First-principles data

According to MACE-MPA-0 (machine-learned potential), Al3Cu4 [#139] has a formation energy per atom of -0.1 eV/atom. At the PET-OMat-S (machine-learned potential) level, TaNbW2Co8 [#156] (remark: without LO-TO splitting) shows a maximum zone-center phonon frequency (no LO-TO splitting) of 376 cm⁻¹. According to r²SCAN+D3(BJ), COS [R3m] (remark: without LO-TO splitting) has a maximum zone-center phonon frequency (no LO-TO splitting) of 2055 cm⁻¹. In the lab, COS (R3m) shows a highest zone-centre phonon of 2004 cm⁻¹ (film, 65 K, infrared transmission at normal incidence). According to HSE06+D3, orthorhombic silicon disulfide (-4.5% (010) biaxial strain) has a distance from Si to its farthest first-shell neighbor of 2.110 angstrom and a (010) out-of-plane strain of 3.220 %. At the rev-vdW-DF2 level, Cu2HgTiSeTe3 [#8] (remark: doubtful: it includes the strain energy of another functional's geometry) shows a formation energy per atom of -0.3 eV/atom. According to MACE-MPA-0 (machine-learned potential), SrCuMnGe2 [#119] (remark: without LO-TO splitting) has a maximum zone-center phonon frequency (no LO-TO splitting) of 202 cm⁻¹. According to rev-vdW-DF2, BaCoNi3O8 [#166] (remark: doubtful: it includes the strain energy of another functional's geometry) has a formation energy per atom of -1.4 eV/atom. According to r2SCAN, Zr4GaSi [I422] (at 1.5 GPa) has a DOS within ~0.2 eV of E_F of 0.693 states/eV per atom. According to PBEsol, Sc5MnPd4 [#123] (spins antiparallel between neighbouring (100) planes) has a volume per atom of 17 Å³/atom. At the r2SCAN level, Co3Pd [#187] (FM) shows a magnetization M of 1.5 μB/atom. At the WC level, ScPtCoCu [#47] shows a magnetization M of 0.2 μB/atom. According to HSE06, MgMnSi [#129] has a magnetization M of 1.1 μB/atom. At the vdW-DF3-opt2 level, AuCu I (under uniaxial strain of +0.8% in the [110] direction) (remark: doubtful) shows an avg. Fermi velocity v_F of 9.648 10⁵ m/s. At the MACE-MPA-0 (machine-learned potential) level, Mn2FeMoO6 [#146] (remark: without LO-TO splitting) shows a maximum zone-center phonon frequency (no LO-TO splitting) of 557 cm⁻¹. According to MS0, Nb5Te2 [I4/mmm] (-2% biaxial strain in the (001) plane) has a calculated bandgap of 0.0 eV. At the MS0 level, MgLi2SiS2Se2 [#5] shows a formation energy per atom of -1.2 eV/atom. At the PBEsol level, VPd5Te [P4/mmm] (+0.75% uniaxial strain along [001]) shows a DOS within ~0.4 eV of E_F of 0.889 states/eV per atom, a largest single-site spin moment (m_max) of 1.543 μB, a strain energy of 0.211 meV/atom and a stress along the uniaxial loading direction (positive for tension) of 0.760 GPa. According to WC, Nb2V3Ru3 [Cmmm] has a DOS within ~0.2 eV of E_F of 0.880 states/eV per atom. At the PBEsol level, ZrRuCoGa [#216] shows a formation energy per atom of -0.5 eV/atom. At the v2-sregTM level, 2H-gallium arsenide shows a hole effective mass (harmonic mean over directions) of 0.142 m₀ and a median of the optical transition energies of 3.907 eV. Experimentally, GaAs (F-43m) has a hole mass of 0.5 m_e (298 K). At the rev-vdW-DF2 level, 3R-Lu2CCl2 (under uniaxial strain of -2% in the [1-100] direction) shows a hole effective mass (harmonic mean over directions) of 0.948 m₀, a strain energy of 3.955 meV/atom and a stress along the uniaxial loading direction (positive for tension) of -3.035 GPa. According to LDA, Au5PbGe [#123] has a formation energy per atom of 0.0 eV/atom. At the HSE06 level, CoSn [#12] shows a formation energy per atom of 0.2 eV/atom. When CoSn (P6/mmm) is measured, the formation enthalpy is -7 kcal/mol, or -0.152 eV/atom (298 K). According to r2SCAN, In2Ga2Te3Se3 [#8] has a conduction-band effective mass of 0.13 m₀.